DFT results

As measured, unstrained Cu3TeS3Cl (R3m) has a highest zone-centre phonon of 359 cm⁻¹ (powder, Raman). We ran SevenNet-0 (machine-learned potential) on Cu$_3$TeS$_3$Cl (R3m, No. 160) (+0.8% (0001) biaxial strain) (remark: without LO-TO splitting) and found that its maximum zone-center phonon frequency (no LO-TO splitting) is 310 1/cm. When In$_2$GaAlS$_6$ (P$\bar{6}$m2, No. 187) (at 1 GPa) is calculated with r2SCAN (remark: doubtful), the hole effective mass (harmonic mean over directions) is 0.520 mₑ. We ran PBE on TaNbVC$_2$ (R3m, No. 160) and found that its near-Fermi-level density of states (DOS, window half-width ≈ 0.2 eV) is 0.399 states/eV per atom. We ran WC on CuCdInO$_3$ (P3m1, No. 156) (at 20 GPa) and found that its near-Fermi-level density of states (DOS, window half-width ≈ 0.2 eV) is 0.288 states/eV per atom. When Sn2Pt2S7Se (Cm) (-1.5% uniaxial strain along [100]) is calculated with r2SCAN+D3(BJ), the hole effective mass (harmonic mean over directions) is 0.892 mₑ, the ΔE vs. the undeformed cell is 0.383 meV/atom and the tension-positive uniaxial stress is -0.319 GPa. When LuLaRu$_6$Si$_4$ (P6/mmm, No. 191) (at 4.5 GPa) is calculated with r2SCAN, the cell volume per atom is 16 Å³/atom. We ran MS2 on BaPbCu$_4$O$_4$ (I$\bar{4}$m2, No. 119) (remark: doubtful: it includes the strain energy of another functional's geometry) and found that its ΔH$_f$ is -1.0 eV atom⁻¹. We ran PBE0@PBE on K$_2$TaNbO$_6$ (R3m, No. 160) (biaxially strained by -4.5% in the (11$\bar{2}$0) plane, cell otherwise fixed) and found that its computed minimum direct band gap is 4.506 eV. When HfZrTi$_2$Mo$_2$N$_6$ (Pm, No. 6) (+1% (001) biaxial strain) is calculated with PBE, the near-Fermi-level density of states (DOS, window half-width ≈ 0.4 eV) is 0.364 states/eV per atom, the ΔE vs. the undeformed cell is 2.711 meV/atom and the mean in-plane stress (negative in compression) is 4.207 GPa. When Sn$_3$HfO$_8$ (P2/m, No. 10) is calculated with HSE06@PBE, the computed minimum direct band gap is 3.034 eV. When unstrained FeI2 (CdI2 type, P-3m1) is measured, the ordered moment is 3.7 μB (for Fe). We ran LDA on 1T-ferrous iodide (uniaxial [11$\bar{2}$0] strain of +1%) and found that its near-Fermi-level density of states (DOS, window half-width ≈ 0.4 eV) is 1.296 states/eV per atom and its maximum local spin moment is 3.248 μB. When potassium lutetium sulfide (KLuS$_2$) (R$\bar{3}$m, No. 166) is calculated with PBEsol, the computed minimum direct band gap is 2.972 eV. We ran PBE on MgZnHf2O6 (R3) and found that its computed minimum direct band gap is 4.763 eV. We ran PBEsol+D3 on BSbO$_4$ (P6$_4$22, No. 181) (remark: doubtful) and found that its hole effective mass (harmonic mean over directions) is 2.368 mₑ. Experimentally, SrCoO3 (Pm-3m) has a volume of 11.23 Å³/atom (diffraction). We ran vdW-DF-C09 on cubic strontium cobaltate and found that its cell volume per atom is 11 Å³/atom. When Mo$_2$S$_2$SeTe (P3m1, No. 156) (uniaxial [0001] strain of +1%) is calculated with PET-MAD-S 1.6+D3(BJ) (machine-learned potential), the lowest optical-branch frequency at the BZ center (negative for an imaginary mode) is 29.89 1/cm. As measured, SnO2 (P42/mnm) has a volume of 11.92 Å³/atom (diffraction). When stannic oxide (SnO$_2$) (P6$_2$22, No. 180) is calculated with PBE, the cell volume per atom is 23 Å³/atom. When Ni3Si (Pm-3m) is measured, the formation enthalpy is -149.1 kJ/mol (298 K). When trinickel silicide (Ni$_3$Si) (Fm$\bar{3}$m, No. 225) is calculated with PET-OMat-S (machine-learned potential), the ΔH$_f$ is -0.4 eV atom⁻¹. When Mg3Zn3TeS2Se3 (P31m) is calculated with PBE, the single-crystal elastic constant C13 is 32.23 GPa, the single-crystal elastic constant C33 is 91.12 GPa, the single-crystal elastic constant C44 is 16.57 GPa, the Poisson's ratio from the Hill-averaged bulk and shear moduli is 0.326, the aggregate compressional wave velocity V$_P$ is 4.467 km/s and the polycrystalline transverse sound velocity is 2.269 km/s. In the lab, Si (Ia-3) shows a volume of 18.26 Å³/atom (diffraction). We ran EDIP (force field) on elemental silicon-III and found that its cell volume per atom is 19 Å³/atom. When Sn$_4$S$_7$Se (R3m, No. 160) is calculated with PET-OMat-S (machine-learned potential), the ΔH$_f$ is -0.4 eV atom⁻¹. When Sn$_2$Si$_3$Ge$_5$ (R3m, No. 160) is calculated with r2SCANh (remark: doubtful: the step to a band edge, which was taken from another method's bands, may not hold here), the computed minimum direct band gap is 0.281 eV. In the lab, CaSnO3 (Pm-3m) shows a = 3.945 Å (diffraction). In the lab, CaSnO3 (perovskite type, Pnma) shows a density of 5.572 g/cm³ (X-ray cell volume). When cubic calcium tin oxide is calculated with PBE, the theoretical density is 5.119 g cm⁻³, the mean nearest-neighbor separation is 2.200 angstrom, the unit-cell edge length a is 4.063 angstrom and the average of the 12 shortest interatomic distances from the Ca site is 2.873 angstrom. In the lab, Zr3Sn (Pm-3n) shows a volume of 22.31 Å³/atom (diffraction). When Zr$_3$Sn (Fm$\bar{3}$m, No. 225) is calculated with r2SCAN, the cell volume per atom is 22 Å³/atom.